Simulation summary

Rb2W2O3(O2)4·3H2O (P-1) by r²SCAN => formation energy from the elements -1.36 eV/atom
(C6H16O3N2)Cl2·H2O (P1) by r2SCAN+rVV10 => density 1.49 g/cm³, energy above the convex hull of competing phases 107 meV/atom, cohesive energy of the solid 4.08 eV/atom
BiGeRuO7 (P1) by r2SCAN+rVV10 => highest magnetic moment on any atom 1.33 μB, μ_0M_s 0.00 T, magnitude of the spin polarisation P at the Fermi energy 42 %
TiMnRuAl (F-43m) by r²SCAN => density 6.86 g/cm³, energy above the convex hull of competing phases 16 meV/atom, cohesive energy of the solid 5.03 eV/atom, total density of states (TDOS) at E_F 0.48 per eV per atom
Ba2Ge (Pnma) by r²SCAN => net magnetization 0.00 μB per atom
La2CoTiS5 (Cmc21) by r2SCAN+rVV10 => highest magnetic moment on any atom 1.76 μB, μ_0M_s 0.00 T
Mg4In2O6(O2) (Cm) by r²SCAN => net magnetization 0.00 μB per atom
β'-Mo9O26 by r2SCAN+U => modulus of rigidity (G) 50 GPa, elastic modulus (E) 128 GPa
Ba3LaCuAs4 (P21/c) by r²SCAN => formation energy from the elements -1.24 eV/atom
Cu2Au2TiO4 (P21) by r2SCAN+U => formation energy from the elements -1.38 eV/atom
TiSi2O5 (P1) by r2SCAN+U => mean atomic volume 14.2 Å3/atom
TiO2(CO2) (P-1) by r2SCAN+rVV10 => mean atomic volume 13.3 Å3/atom
C10N2SeF6 (P21) by r2SCAN+D4 => modulus of rigidity (G) 6 GPa, elastic modulus (E) 16 GPa
P2SI4 (Fdd2) by HSE06 => theoretical energy band gap 2.70 eV
MnFe2Pd (P4/mmm) by r²SCAN => density 8.52 g/cm³, energy above the convex hull of competing phases 98 meV/atom, cohesive energy of the solid 4.34 eV/atom, total density of states (TDOS) at E_F 0.52 per eV per atom
calcium chromite (Pmma) by r2SCAN+U => mean atomic volume 11.7 Å3/atom; vs lab value: CaCr2O4 (Pmmn): volume = 11.79 Å³/atom (diffraction)
ZrTaN3 (R-3) by r²SCAN => net magnetization 0.00 μB per atom
CaAs2O6 (P-31m) by diffusion Monte Carlo on cohesion (with LDA's fixed nodes) => atomisation energy per atom calculated with diffusion QMC 4.71 eV/atom
Mn2Rh2S5 (P3m1) by r2SCAN+rVV10 => mean atomic volume 17.4 Å3/atom
Mg2Pd6Pt(1 1 0) surface (P42/mnm) by r²SCAN => E_surf 1.61 J/m²
Pt4Ge (Cmcm) by r²SCAN => formation energy from the elements -0.09 eV/atom
KFeCrV2O8(OH) (P21/m) by r²SCAN => formation energy from the elements -2.23 eV/atom
V2Mn (I4/mmm) by r²SCAN (remark: the magnetic order is undecided) => highest magnetic moment on any atom 1.21 μB, μ_0M_s 0.00 T, magnitude of the spin polarisation P at the Fermi energy 0.00 %, energy of the lowest non-ferromagnetic order relative to the ferromagnetic state -2 meV per magnetic atom
LiMo4Co5Ge5(1 1 0) surface (I-4), nonmagnetic calculation by r2SCAN+rVV10 (remark: may be polar) => E_surf 2.59 J/m²
Ag(BF4)F (P4/n) by r2SCANh => highest magnetic moment on any atom 0.53 μB, μ_0M_s 0.00 T
ScMo2N3 (Cm) by r²SCAN => mean atomic volume 10.4 Å3/atom
MgBeO2 (Cmc21) by r²SCAN => formation energy from the elements -2.87 eV/atom
strontium hydroxide (Aea2) by HSE06 => theoretical minimum direct energy gap 5.61 eV
Li2Y2Ge2Mo9O24 (R3m) by r²SCAN => net magnetization 0.00 μB per atom
Bi2RuO7 (Cmcm) by r2SCAN+rVV10 => formation energy from the elements -1.02 eV/atom
CdGa6GeAs8 (F-43m) by LDA => density 5.49 g/cm³, energy above the convex hull of competing phases 42 meV/atom, total density of states (TDOS) at E_F 0.08 per eV per atom
MnFeF6 (P-1) by r2SCAN+U => highest magnetic moment on any atom 4.03 μB, μ_0M_s 0.12 T, energy of the lowest non-ferromagnetic order relative to the ferromagnetic state -53 meV per magnetic atom